With HSE06, we obtain for the (11-20) surface of CdHgS2 [P3m1] (8.3 Å film) a computed smallest valence-to-conduction band gap at the same k-point of 2.252 eV.
With HSE06, we obtain for a freestanding sheet of ScInSnF₆ [No. 143] (2 layers) a computed smallest valence-to-conduction band gap at the same k-point of 3.270 eV.
Calculations on the (100) SnGe₄C surface [No. 119] (5.7 Å film, hydrogen-capped) with r2SCAN (remark: doubtful: the gap is so narrow that the bands may be crossed or inverted) yield a computed smallest valence-to-conduction band gap at the same k-point of 0.066 eV.
Calculations on the (112̄0) Hf₂N₂Se surface [No. 194] (7.2 Å film) with HISS yield a computed smallest valence-to-conduction band gap at the same k-point of 2.872 eV.
With HISS, we obtain for the (010) Rb₂Cd₂OSe₂ surface [No. 12] (10.6 Å film) a computed smallest valence-to-conduction band gap at the same k-point of 2.822 eV.
With PBE0@PBE, we obtain for the (010) Ca₂ZrSnS₆ surface [No. 14] (14.0 Å film) a computed smallest valence-to-conduction band gap at the same k-point of 2.542 eV.
With HSE12s, we obtain for the (001) MgSi₂O₅ surface [No. 63] (19.2 Å film) a computed smallest valence-to-conduction band gap at the same k-point of 5.708 eV.
Calculations on TaIrZn2 [I-4m2] with HSE06 yield a computed smallest valence-to-conduction band gap at the same k-point of 1.239 eV.
Calculations on BaZnOS (barium zinc oxysulfide) [No. 29] with vdW-DF3-opt1 yield a computed smallest valence-to-conduction band gap at the same k-point of 1.705 eV.
Calculations on a (112̄0) surface slab of MgLa₂HfO₆ (about 11 Å thick, with S for the outermost O) with r2SCAN yield a computed smallest valence-to-conduction band gap at the same k-point of 3.521 eV.
Calculations on the (110) Cd₂OTe surface [No. 122] (4.1 Å film) with N12-SX yield a computed smallest valence-to-conduction band gap at the same k-point of 2.882 eV.
With HSE06, we obtain for the (001) surface of BaTiO3 [P21/m] (18.9 Å film) a computed smallest valence-to-conduction band gap at the same k-point of 5.355 eV. In experiments on bulk BaTiO3 (tetragonal, P4mm), the smallest direct gap is 3.05 eV (single crystal, 298 K, from k^2 extrapolation, optical absorption edge).
With HISS, we obtain for the (100) surface of YAgS2 [C2] (13.3 Å film) a computed smallest valence-to-conduction band gap at the same k-point of 3.044 eV.
Calculations on Ga₆Te₅Se [No. 8] with HSEsol yield a computed smallest valence-to-conduction band gap at the same k-point of 1.487 eV.
Calculations on the (010) LiMgCl₂Br surface [No. 11] (5.6 Å film) with r²SCAN+D3(BJ) yield a computed smallest valence-to-conduction band gap at the same k-point of 5.328 eV.
Calculations on the (100) ScBiS₃ surface [No. 11] (12.2 Å film) with HSE06 yield a computed smallest valence-to-conduction band gap at the same k-point of 1.596 eV.
With HSE06, we obtain for the (100) α-vanadium(V) oxide surface [No. 59] (7.1 Å film) a computed smallest valence-to-conduction band gap at the same k-point of 4.018 eV. In the lab, bulk V2O5 (Pmmn) shows a smallest direct gap of 2.3 eV (powder, diffuse reflectance).
With HSEsol+SOC, we obtain for a freestanding sheet of Hf₃Zr₂S₂Se₈ [No. 8] (1 layer) a computed smallest valence-to-conduction band gap at the same k-point of 1.207 eV.
With rVV10, we obtain for a freestanding sheet of Hf₃Ti₂S₂Se₈ [No. 12] (1 layer) (remark: doubtful: the gap is so narrow that the bands may be crossed or inverted) a computed smallest valence-to-conduction band gap at the same k-point of 0.108 eV.
Calculations on the (110) Sr₂Sn₃O₈ surface [No. 12] (5.6 Å film) with HISS yield a computed smallest valence-to-conduction band gap at the same k-point of 4.493 eV.
Calculations on the (11-20) surface of ZnHfN2 [R-3m] (13.2 Å film) with HSE06 yield a computed smallest valence-to-conduction band gap at the same k-point of 2.467 eV.
Calculations on the (100) FrNa₂AsS₄ surface [No. 121] (14.4 Å film) with HSE06 yield a computed smallest valence-to-conduction band gap at the same k-point of 3.173 eV.
With sX-LDA, we obtain for the (11-20) surface of In2Al3P4Sb [R3m] (6.1 Å film) a computed smallest valence-to-conduction band gap at the same k-point of 0.542 eV.
Calculations on a freestanding sheet of CdI2-type hafnium disulphide (1 layer) with LDA yield a computed smallest valence-to-conduction band gap at the same k-point of 1.899 eV.
With HSE06, we obtain for the (010) HfGeSi₂O₈ surface [No. 35] (9.5 Å film) a computed smallest valence-to-conduction band gap at the same k-point of 4.236 eV.
Calculations on a (010) slab of BaV₂O₆ (barium metavanadate) [No. 12] (5.6 Å film) with HISS yield a computed smallest valence-to-conduction band gap at the same k-point of 5.423 eV.
With HSE06, we obtain for Zn2CdTe3 [Cmc21] a computed smallest valence-to-conduction band gap at the same k-point of 1.931 eV.
With HSE06, we obtain for the (001) Ca₃InN₃ surface [No. 63] (12.5 Å film) a computed smallest valence-to-conduction band gap at the same k-point of 1.097 eV.
With PBEsol+D3(BJ), we obtain for the (100) surface of GaAl2AsSb2 [I-4m2] (4.2 Å film) a computed smallest valence-to-conduction band gap at the same k-point of 1.256 eV.
Calculations on the (100) Ba₂HgSb₂ surface [No. 36] (9.7 Å film) with HSEsol yield a computed smallest valence-to-conduction band gap at the same k-point of 1.312 eV.
With HSE06, we obtain for trigonal bismuth fluoride a computed smallest valence-to-conduction band gap at the same k-point of 6.878 eV.
Calculations on the (100) surface of Zr3TiO8 [Cmmm] (10.1 Å film) with LDA yield a computed smallest valence-to-conduction band gap at the same k-point of 2.386 eV.